First-principles data

With PBE, we obtain for a sheet of WSSe (remark: doubtful) an electron affinity of 3.91 eV. Calculations on Mo substituting for Nb in TaNbC2 [C2/m] (12.5% Mo) with PBEsol yield a density of states within about 0.4 eV of the Fermi level of 0.339 states/eV per atom. With PBE, we obtain for FeB-type HfSi(010) surface (film 7.5 angstroms in thickness) a surface energy of 1.88 J/m2. Calculations on the (111) surface of NiTi2 [Fm-3m] (6.7 Å film) with PBE yield a work function of 2.26 eV. Calculations on the (100) surface of CuSbS2 [Pnma] (9.0 Å film) with PBEsol yield a mean distance to the nearest neighbour of 2.333 Å, a distance between the film's outermost nuclei of 7.755 Å and a shortest distance between two atoms of 2.178 Å. Calculations on NiAgIn3 [P3m1] with r²SCAN+rVV10 yield a density of states within about 0.2 eV of the Fermi level of 0.257 states/eV per atom. With PBEsol, we obtain for lacunar spinel Mo4GaS8 [F-43m] (remark: doubtful) a density of states within about 0.4 eV of the Fermi level of 0.368 states/eV per atom and a spin polarisation near the Fermi level of -12.90 %. Calculations on K2 O1(0001) surface [P-3] (film 9.1 angstroms in thickness) with PBE yield an electron affinity of 1.38 eV. Calculations on CrB-type NiB with MACE-MPA-0 (machine-learned potential) yield a formation energy of -0.25 eV/atom. In experiments on it, the formation enthalpy is -46 kJ/mol, or -0.2384 eV/atom (quoted from thermochemical reference data). Calculations on PbCl2-type BaCl2(010) surface (film 9.4 angstroms in thickness) with rVV10 yield an ionization potential of 6.95 eV. Calculations on the P_Si defect in Ge3 Si1 [R3m] (sublattice concentration 1/7) with PBE (remark: doubtful: it includes the strain energy of another functional's geometry) yield a substitution energy of 0.39 eV. With LDA, we obtain for a (100) film of MnO2 (about 9 Å thick, with Se for the outermost O) a work function of 5.40 eV.